crystal & symmetry & case & functional & remark & volume per atom [Å^3/atom] & lab value \\
\hline
Nb (columbium) & - & - & HSE06 & - & 17.9 & volume 18.56 Å³/atom (diffraction) \\
orthorhombic W₃CrB₄ & Imm2 & -1.5% axial strain in the [100] direction & PBEsol & - & 9.7 & - \\
orthorhombic InB₃N₄ & Imm2 & - & rev-vdW-DF2 & - & 11.4 & - \\
B20 PtAl & P213 & +0.5% uniaxial strain along [110] & PBEsol & - & 14.4 & - \\
rhombohedral PdCu₂Sn₄ & R-3m & - & PBEsol & - & 20.0 & - \\
triclinic SiO₂ (silicon(IV) oxide) & P1 & +2% axial strain in the [100] direction & PBEsol & doubtful: it relaxed to a cell whose proportions differ from the given one's by over 8% & 17.4 & unstrained SiO2 (P1): volume 14.74 Å³/atom (diffraction) \\
orthorhombic BaAg₂MnO₄ & I222 & - & PBEsol & - & 14.6 & - \\
orthorhombic TiMoGe & Pnma & at 5 GPa & OFR2 & - & 15.2 & - \\
cubic CaB₆ (calcium boride) & Pm-3m & - & LDA & - & 9.8 & volume 10.17 Å³/atom (diffraction) \\
rhombohedral Cd₃HgZn₄Se₈ & R3m & at 3 GPa & SevenNet-0 (machine-learned potential) & - & 25.4 & - \\
rhombohedral KClF₆ & R-3m & - & r2SCAN & - & 14.8 & - \\
Co5PdNi2 & R3m & - & MACE-MPA-0 (machine-learned potential) & - & 11.6 & - \\